DFT results

formula, symmetry, case, measured, functional, remark, result
AuIn2 intermetallic, Fm-3m, -, "a = 6.51 Å (CaF2 type), density = 10.3 g/cm³", PBEsol, -, unit-cell parameter a 6.530 Å; volumetric mass density 10.18 g cm⁻³; mean nearest-neighbor separation 2.827 Å; shortest interatomic distance 2.827 Å
HfZr2Ni3Al3 intermetallic, Amm2, -, -, PBEsol, -, mean Hf–neighbor distance (11 nearest neighbors) 2.837 Å
cubic Mg2Si, -, "aluminum dopant on a magnesium site (Al_Mg), substituted fraction x = 1/32", -, r2SCAN, -, unit-cell parameter a 6.323 Å; average of the 4 shortest interatomic distances from the doping site 2.635 Å; change in average atomic volume -0.727 %
pyrite-type PdSe2 (010) surface, -, film 9.5 angstroms in thickness, "PdSe2 (puckered pentagonal layered, Pbca): work function = 4.88 eV (film, 20 layers, Kelvin probe force microscopy)", PBE, -, work function φ 4.81 eV
VSi2, -, "(0001) film, about 8 Å thick", -, PBEsol, -, DOS within ~0.2 eV of EF 0.671 states/eV per atom; spin polarization near EF -4.84 %; largest on-site spin moment 0.927 Bohr magnetons
MnCoPtNi intermetallic, Pmm2, "(110) facet, film 6.4 angstroms in thickness", -, PBE, -, work function φ 4.78 eV
Pb2HfTiO6 (lead hafnium titanium oxide), Pmm2, "neutral hafnium antisite on the titanium site (Hf_Ti), 40-atom supercell, elemental reference states", -, PBEsol, doubtful, defect formation energy -0.84 eV
MoTaS2Se2, Cm, "two-dimensional structure, 1 monolayer", -, PBE+D3(BJ), -, formation enthalpy -0.79 eV/atom
wurtzite InSb (10-10) surface, -, film 16.2 angstroms in thickness, -, WC, doubtful: it includes the strain energy of another functional's geometry, E_surf 0.36 J m-2
ordered CdS0.5Se0.5, P-4m2, "neutral selenium-site vacancy (V_Se), 32-atom supercell, elemental reference states", -, PET-OMat-S+D3(BJ) (machine-learned potential), -, defect formation energy 2.71 eV
MoSe2, -, sheet, -, PBE, -, ionization potential 5.33 eV
MoWGe2Si2, Cmmm, "gallium dopant on a germanium site (Ga_Ge), substituted fraction x = 1/12", -, r2SCAN, -, substitution energy E_sub -0.24 eV
SiGeO4, Cmmm, "(100) surface, 6.1 Å film", -, PBEsol, -, EA 5.31 eV
SnPt2S6 (tin platinum sulfide), P-31m, "two-dimensional structure, 1 monolayer", -, r²SCAN+rVV10, -, cleavage energy Ecl 0.26 J m-2
ordered PbS0.5Se0.5, P4/nmm, "neutral interstitial copper atom (Cu_i), 32-atom supercell, elemental reference states", -, r2SCAN, doubtful: it includes the strain energy of another functional's geometry, defect formation energy 1.43 eV
PdCu5P2As2, Fmm2, -, -, PBEsol, -, DOS within ~0.4 eV of EF 0.521 states/eV per atom; formation energy referenced to the Pmm2 phases of Cu3PAs and Pd3PAs 22.59 meV per atom